| Formula | Symmetry | System | experiment | Method | Remark | Result |
|---|---|---|---|---|---|---|
| Ti4VCN4 | #71 | biaxially strained by -0.5% in the (001) plane | - | GFN1-xTB (tight binding) | - | volume 8.7 Å³ per atom |
| TiRuTe | F-43m | - | - | PBEsol | - | volume 18.7 Å³ per atom |
| HfCoP | Pnma | - | a = 6.295, b = 3.668, c = 7.175 Å (on the paper's own axes) | PBE | - | lattice constant a 6.270 Å; lattice constant b 3.669 Å; lattice constant c 7.094 Å |
| YLuO3 | #140 | - | - | PBE | - | computed smallest direct gap 2.070 eV |
| alpha-quartz SiO2 | #154 | (0001) biaxial strain, ε_∥ = +1%, ε_⊥ = 0 | - | LDA | - | energy relative to the unstrained cell 0.269 meV/atom; mean in-plane stress, positive in tension 0.798 GPa |
| SrF2 | #62 | - | SrF2 (Fm-3m): density 4.21 g/cm³ | PBE | - | lattice constant a 6.383 Å; lattice constant b 3.853 Å; lattice constant c 7.511 Å; density 4.517 g/cm³; mean distance to the nearest neighbour 2.489 Å; shortest distance from F to its first shell of neighbours 2.470 Å |
| LuRuB | #189 | biaxially strained by -2% in the (0001) plane | - | PET-OMAD-S (machine-learned potential) | - | volume 13.4 Å³ per atom |
| LaBiIn2O6 | P-3m1 | -0.8% biaxial strain in the (0001) plane | - | PBEsol0 | - | computed band gap 3.12 eV |
| ZnSnO3 | #12 | - | - | LDA | doubtful: it includes the strain energy of another functional's geometry | formation energy -1.70 eV per atom |
| PbCl2 | - | sheet | - | PBEsol | - | ionization potential 7.23 eV |
| GaVC2 | Cm | +4.5% biaxial strain in the (001) plane, other dimensions held | - | r2SCAN | doubtful | hole mass (harmonic mean over directions) 1.317 m_e |
| W4Mo3 | #42 | biaxially strained by -0.5% in the (001) plane | - | PET-OMAD-S (machine-learned potential) | - | energy relative to the unstrained cell 1.044 meV/atom; mean in-plane stress, positive in tension -2.173 GPa |
| TaVNb2O10 | #8 | under an applied pressure of 10 GPa | - | rSCAN | - | mean electron effective mass 0.77 electron masses |
| ordered Ta0.5Nb0.5P | #187 | - | - | PET-OMAD-S (machine-learned potential) | - | elastic constant C44 179.6 GPa |
| YLu2ScO6 | #146 | biaxially strained by -0.5% in the (11-20) plane | - | PET-OMat-S (machine-learned potential) | - | volume 14.1 Å³ per atom |
| YIn2GaN4 | #139 | at the lattice parameters of YSc2GaN4 | - | HSE06 | - | computed band gap 1.26 eV |
| Ge4S2SeTe | #12 | - | - | r2SCAN | - | computed band gap 0.20 eV |
| Al3GaAs4 | P-43m | - | Ga0.25Al0.75As (alloy, F-43m): band gap 2.0 eV (300 K, indirect, Schottky barrier photoresponse) | GW (G₀W₀@PBE) | - | computed band gap 1.68 eV |
| LiAgB2C2 | #164 | - | - | vdW-DF-cx | - | density of states within about 0.2 eV of the Fermi level 0.097 states/eV per atom |
| Te2V2O9 | #43 | - | - | r2SCAN | doubtful | hole mass (harmonic mean over directions) 2.712 m_e |
| ZrWSi | P3m1 | - | - | PBE | - | lowest optical phonon at the zone centre (negative if imaginary) 127.6 cm⁻¹ |
| MoReS3Se | - | ultrathin sheet | - | r2SCAN | doubtful | work function 4.32 eV |
| ZrGe2SiO8 | #35 | - | - | PET-MAD-S 1.6 (machine-learned potential) | - | volume 9.8 Å³ per atom |
| Ba2TiVS6 | #164 | biaxially strained by +0.75% in the (0001) plane | - | PBEsol | doubtful | density of states within about 0.2 eV of the Fermi level 0.339 states/eV per atom |